When CdHgSTe in R3m is calculated with PBE (remark: doubtful), the G_Hill is 12.30 GPa, the isotropic Young's modulus in the Voigt–Reuss–Hill (VRH) scheme is 33.46 GPa, the C11 is 57.80 GPa, the C12 is 31.17 GPa, the C13 is 27.23 GPa and the C33 is 71.28 GPa. When PbGeO4 in Cmmm is calculated with LDA, the unit-cell parameter a is 6.564 Å, the b lattice parameter is 6.684 Å, the unit cell dimension c is 3.127 Å, the crystallographic density Dx is 8.322 g cm⁻³ and the average distance from each atom to its closest neighbor is 1.931 Å. When CdPbP2 in P-4m2 (at 2 gigapascals) is calculated with PBE, the average volume per atom is 26.9 Å³/atom. When Si3Sb4 in P31c is calculated with PET-OMat-S (machine-learned potential), the C44 is 11.49 GPa, the VRH Poisson's ratio is 0.325, the polycrystalline longitudinal sound velocity is 3.505 km/s, the S-wave velocity of the polycrystalline material is 1.786 km/s and the elastic Debye temperature θD is 191.4 K. When CrF2 in P2_1/c ((100)-plane biaxial strain: -1.2%) is calculated with PBE+D3(BJ), the unit-cell parameter a is 3.624 Å, the b lattice parameter is 4.615 Å, the unit cell dimension c is 5.446 Å, the crystallographic density Dx is 3.787 g cm⁻³, the average distance from each atom to its closest neighbor is 1.974 Å and the shortest F–X distance (X in the first shell) is 1.974 Å. Experimentally, CrF2 (P21/c) has a = 3.505 Å (diffraction cell quoted from ICSD 31827, on the paper's own axes). Experimentally, unstrained CrF2 (P21/c) has a density of 3.79 g/cm³ (298 K). When Ag2TaNbO6 in R-3 is calculated with PBEsol, the average volume per atom is 11.9 Å³/atom. We ran PBEsol on Al4P3N in P-43m and found that its calculated E_gap is 0.42 eV. When Cr2Tl in I4/mmm is calculated with r²SCAN, the heat of formation is 0.79 eV atom⁻¹. When YSc2N3 in I4/mmm is calculated with PW91, the lowest optical-branch frequency at the BZ center (negative for an imaginary mode) is 95.97 cm-1. We ran PET-OMat-S (machine-learned potential) on Hf2ZrNbO8 in Amm2 (+1.5% strain along the [100] axis, no transverse cell relaxation) and found that its strain energy Es is 2.679 meV/atom and its longitudinal stress in uniaxial tension (+) or compression (−) is 5.105 GPa. We ran PET-MAD-S 1.6 (machine-learned potential) on Pt3Zn3Sn2 in Pmm2 ((010)-plane biaxial strain: +1%) and found that its strain energy Es is 1.265 meV/atom and its half-trace of the in-plane stress tensor (compression negative) is 1.173 GPa. We ran HSE06@PBE on orthorhombic Sb2Se3 and found that its calculated E_gap is 1.39 eV. Experimentally, Sb2Se3 (Pnma) has a band gap of 1.2 eV (orthorhombic). We ran PET-OMAD-S (machine-learned potential) on GeSi5C2 in Pmm2 and found that its average volume per atom is 14.8 Å³/atom. When rutile SnO2 in P42/mnm is calculated with GW (G0W0@PBE), the calculated smallest direct gap is 1.875 eV. In experiments on SnO2 (P42/mnm), the band gap is 3.5 eV (rutile). When CaLa2HfZn4 in R-3m is calculated with MACE-MPA-0 (machine-learned potential), the average volume per atom is 23.7 Å³/atom. When Sn2OF2 in C2/m is calculated with rev-vdW-DF2, the hole effective mass mh* harmonically averaged over directions is 0.701 m_0. We ran PBEsol on Sc3In2N5 in R-3m ((0001) plane strained biaxially by +1.6%, remaining dimensions unchanged) and found that its strain energy Es is 8.698 meV/atom and its half-trace of the in-plane stress tensor (compression negative) is 7.472 GPa. When TiSSe in Cm is calculated with PBE (remark: doubtful: it includes the strain energy of another functional's geometry), the heat of formation is -1.17 eV atom⁻¹. When ScGa3B3 in R3m is calculated with PBEsol, the unit cell dimension c is 6.529 Å, the crystallographic density Dx is 4.161 g cm⁻³ and the average distance from each atom to its closest neighbor is 1.936 Å. When Mo6TiPt in Pm-3 is calculated with PBEsol (remark: doubtful), the density of electronic states g(E) within roughly 0.2 eV on either side of the Fermi level is 0.487 states/eV per atom. When Ga2Al2NAs3 in Cm is calculated with PET-OMat-S (machine-learned potential), the heat of formation is -0.33 eV atom⁻¹. We ran PBEsol on HgZnS2 in P6_3mc and found that its heat of formation is -0.48 eV atom⁻¹. When In3GaSe4 in P3m1 is calculated with HSE06@PBE, the calculated smallest direct gap is 0.956 eV. We ran PBEsol on Zr3Co3Ge2Si in P-6 and found that its magnetization M is 0.05 μ_B/atom.